Simulation summary

Crystal; Space group; System; Functional; Result; experiment
NiIrTi2Si2; Pmn21; (100) biaxial strain, ε = -3%; PBEsol; calculated energy gap 0.00 eV; -
InZnScO4; R3m; -; LDA; electron effective mass m* 0.25 m₀; -
NbLiS2; P-6m2; (0001) biaxial strain, ε = -1%; SevenNet-0 (machine-learned potential); volume per atom 15.8 Å^3/atom; unstrained NbLiS2 (P63/mmc): volume 15.49 Å³/atom (diffraction)
MoS2; R-3m; -; r²SCAN+rVV10; "electronic DOS in a window of about ±0.2 eV centered on the Fermi energy 0.384 states/eV per atom; relative energy vs. the R3m polymorph 288.7 meV atom⁻¹"; -